[DFT (PBEsol)] cubic BaFeO3 in Pm-3m: volume = 11.9 Å³/atom; vs measured: BaFeO3 (R3m): volume = 13.08 Å³/atom (293 K, diffraction)
[GFN1-xTB (tight binding)] cubic AlAs, under 4 GPa: volume = 20.6 Å³/atom; vs measured: AlAs (F-43m) at ambient pressure: volume = 22.67 Å³/atom (diffraction)
[r²SCAN+D3(BJ)+SOC] C15 TaV2 in Fd-3m, +1% uniaxial strain along [001]: volume = 14.7 Å³/atom; vs measured: unstrained TaV2 (Fd-3m): volume = 15.29 Å³/atom (diffraction)
[DFT (PBEsol)] lithium lanthanum oxide (LiLaO2) in R-3m: volume = 14.0 Å³/atom
[DFT (r2SCAN)] fluorite-type CoSi2: volume = 12.5 Å³/atom; vs measured: volume = 12.87 Å³/atom (diffraction)
[r²SCAN+D3(BJ)-ATM] TiSn2S3Se3 in P3m1: volume = 23.6 Å³/atom
[DFT (PBE)] lanthanum rhodium arsenide (LaRh2As2) in P4/nmm, under biaxial strain of -0.75% in the (001) plane: volume = 18.8 Å³/atom
[MACE-MPA-0 (machine-learned potential)] Pd3Co3Si2Ge in Pm: volume = 13.1 Å³/atom
[DFT (PBEsol)] ThCu2Sn2 in P4/nmm, +2% biaxial strain in the (001) plane: volume = 20.5 Å³/atom
[DFT (LDA)] strontium calcium zirconium oxide (SrCaZr2O6) in Imm2, under 20 GPa: volume = 11.8 Å³/atom
[optB88-vdW] LiAgCl2 in R-3m, +1.6% uniaxial strain along [1-100]: volume = 19.7 Å³/atom
[rSCAN] fcc Cu: volume = 11.5 Å³/atom; vs measured: volume = 11.81 Å³/atom (diffraction)
[GFN1-xTB (tight binding)] 3R-WS2, under biaxial strain of +1% in the (10-10) plane: volume = 17.2 Å³/atom; vs measured: unstrained WS2 (R3m): volume = 17.74 Å³/atom (diffraction)
[DFT (PBE)] Sn5Si3 in P-43m: volume = 30.1 Å³/atom
[RPBE] rock-salt KCl in Fm-3m: volume = 35.6 Å³/atom; vs measured: volume = 31.08 Å³/atom (298 K, diffraction)
[MACE-MPA-0 (machine-learned potential)] Ru2GeSi in Pmn2_1, under biaxial strain of +1% in the (001) plane: volume = 14.6 Å³/atom